{"compound": "Bi2FeAlO6", "space_group": "C2/m, no. 12", "method": "HSE06", "remark": "doubtful", "net magnetic moment μ [μB per atom]": 0.2}
{"compound": "CuAu-ordered Ga0.5Al0.5As", "space_group": "P-4m2, no. 115", "method": "PET-OMat-S (machine-learned potential)", "remark": "without LO-TO splitting", "top zone-centre optical mode [cm-1]": 358}
{"compound": "TaSnS4", "space_group": "P-6m2, no. 187", "method": "SCAN", "remark": "doubtful: it includes the strain energy of another functional's geometry", "ΔE_f [eV/atom]": -0.6}
{"compound": "MoTiTe4", "space_group": "P4/mmm, no. 123", "system": "under biaxial strain of +1.5% in the (001) plane", "method": "WC", "electronic density of states near the Fermi level (within about 0.2 eV) [states/eV per atom]": 1.067, "spin polarization near the Fermi level [%]": 9.99, "largest local magnetic moment (spin contribution) [μB]": 1.333}
{"compound": "NaLaHfSnO6", "space_group": "I-4, no. 82", "system": "-0.8% uniaxial strain parallel to [110]", "method": "MS2", "remark": "doubtful", "direction-averaged hole mass m_h (harmonic mean) [mₑ]": 1.789}
{"compound": "ordered InP0.5As0.5", "space_group": "I-42d, no. 122", "system": "under biaxial strain of +1.6% in the (100) plane", "method": "PET-MAD-S 1.6+D3(BJ) (machine-learned potential)", "volume per atom [Å³ per atom]": 27}
{"compound": "ordered Sn0.5Si0.5C", "space_group": "P-4m2, no. 115", "system": "under biaxial strain of +1.6% in the (001) plane", "method": "MACE-MPA-0 (machine-learned potential)", "volume per atom [Å³ per atom]": 14}
{"compound": "InAl2P3", "space_group": "Pmm2, no. 25", "system": "under biaxial strain of -2.4% in the (010) plane", "method": "GFN1-xTB (tight binding)", "volume per atom [Å³ per atom]": 22}
{"compound": "In2GaAlS6", "space_group": "P-6m2", "method": "GLLB-SC", "direction-averaged hole mass m_h (harmonic mean) [mₑ]": 0.362}
{"compound": "15R-ZnS", "method": "PET-MAD-S 1.6 (machine-learned potential)", "volume per atom [Å³ per atom]": 20, "expt.": "volume = 19.85 Å³/atom (15-layer polytype, diffraction)"}
{"compound": "IrAl", "space_group": "Pm-3m, no. 221", "system": "at the lattice parameters of NiAl", "method": "rev-vdW-DF2", "K_0 [GPa]": 417}
{"compound": "ferroelectric orthorhombic HfO2", "method": "HSE06@PBE", "calculated band gap E_g [eV]": 6.3, "expt.": "HfO2 (phase not stated): band gap = 6.0 eV"}
{"compound": "PdNi3Si4", "space_group": "Pm", "method": "PBE", "ΔE_f [eV/atom]": -0.5}
{"compound": "Sr2TiSnO6", "space_group": "Pmm2", "system": "at 5 GPa", "method": "r2SCAN+D3(BJ)-ATM", "volume per atom [Å³ per atom]": 12}
{"compound": "Mg6Zn2BN", "space_group": "P4/mmm, no. 123", "method": "MACE-MPA-0 (machine-learned potential)", "remark": "without LO-TO splitting", "top zone-centre optical mode [cm-1]": 557}
{"compound": "Li3Sb", "space_group": "Fm-3m, no. 225", "method": "SevenNet-0 (machine-learned potential)", "Voigt–Reuss–Hill shear modulus [GPa]": 14.97, "VRH Young's modulus [GPa]": 39.79, "C11 [GPa]": 46.06, "C12 [GPa]": 35.14, "C44 [GPa]": 28.58}
{"compound": "ilmenite-type NaBiO3", "method": "PBEsol", "volume per atom [Å³ per atom]": 15, "expt.": "volume = 14.31 Å³/atom (diffraction)"}
{"compound": "Ba2TiMnO6", "space_group": "P4/mmm", "method": "r²SCAN", "remark": "not the ground state", "electronic density of states near the Fermi level (within about 0.2 eV) [states/eV per atom]": 0.111, "spin polarization near the Fermi level [%]": 28.64, "largest local magnetic moment (spin contribution) [μB]": 2.657}
{"compound": "Ni9Al3C", "space_group": "P4/mmm, no. 123", "system": "under biaxial strain of +2.4% in the (001) plane", "method": "PBE", "E(ε) − E(0) [meV/atom]": 8.532, "average in-plane stress (σ_xx + σ_yy)/2 (tensile > 0) [GPa]": 4.942}
{"compound": "Cs2LiSbI6", "space_group": "Fm-3m, no. 225", "system": "under biaxial strain of -0.75% in the (001) plane", "method": "PBE+D4", "remark": "doubtful", "direction-averaged hole mass m_h (harmonic mean) [mₑ]": 0.902}
{"compound": "TiTaCo2Si2", "space_group": "P21/m", "method": "PET-OMat-S (machine-learned potential)", "K_0 [GPa]": 197}
{"compound": "body-centered cubic Pd", "method": "AM05", "electronic density of states near the Fermi level (within about 0.2 eV) [states/eV per atom]": 1.256, "Fermi velocity averaged over the Fermi surface [10⁵ m/s]": 4.798}
{"compound": "PtPdSi2", "space_group": "Pmn2_1, no. 31", "method": "PBE", "electronic density of states near the Fermi level (within about 0.2 eV) [states/eV per atom]": 0.239}
{"compound": "Co2OS", "space_group": "R-3m", "system": "spins alternating (0001) planes", "method": "LDA", "remark": "doubtful", "electronic density of states near the Fermi level (within about 0.4 eV) [states/eV per atom]": 1.185}
{"compound": "rhombohedral Sb", "space_group": "R-3m, no. 166", "system": "under biaxial strain of -1% in the (0001) plane", "method": "PBE", "remark": "doubtful", "electronic density of states near the Fermi level (within about 0.2 eV) [states/eV per atom]": 0.077}
{"compound": "Ti2NbN3", "space_group": "P-3m1, no. 164", "system": "at the lattice parameters of Zr2NbN3", "method": "rSCAN", "electronic density of states near the Fermi level (within about 0.2 eV) [states/eV per atom]": 0.555}
{"compound": "Cs2NaYF6", "space_group": "Fm-3m, no. 225", "method": "rev-vdW-DF2", "remark": "doubtful", "direction-averaged hole mass m_h (harmonic mean) [mₑ]": 3.648}
{"compound": "AgNaNiF4", "space_group": "I4mm, no. 107", "method": "vdW-DF-cx", "largest local magnetic moment (spin contribution) [μB]": 1.675}
{"compound": "Al2O3", "space_group": "R-3, no. 148", "system": "under biaxial strain of -1.5% in the (0001) plane", "method": "mBJ", "remark": "doubtful", "direction-averaged hole mass m_h (harmonic mean) [mₑ]": 2.417}
{"compound": "TlMn3Fe4O12", "space_group": "C2/m, no. 12", "method": "PBE+U", "volume per atom [Å³ per atom]": 11}
{"compound": "Bi2O2Te", "space_group": "I4/mmm, no. 139", "method": "PBE+D3(BJ)", "electronic density of states near the Fermi level (within about 0.2 eV) [states/eV per atom]": 0.037}
{"compound": "KMgSb", "space_group": "P4/nmm", "system": "on the lattice of KMgBi", "method": "RPBE", "C33 [GPa]": 15.25, "C44 [GPa]": 10.14, "Poisson's ratio (Hill)": 0.168, "longitudinal sound velocity v_l (polycrystalline) [km/s]": 3.148, "shear sound speed (polycrystalline) [km/s]": 1.988, "Debye temperature derived from elastic moduli [K]": 196.4}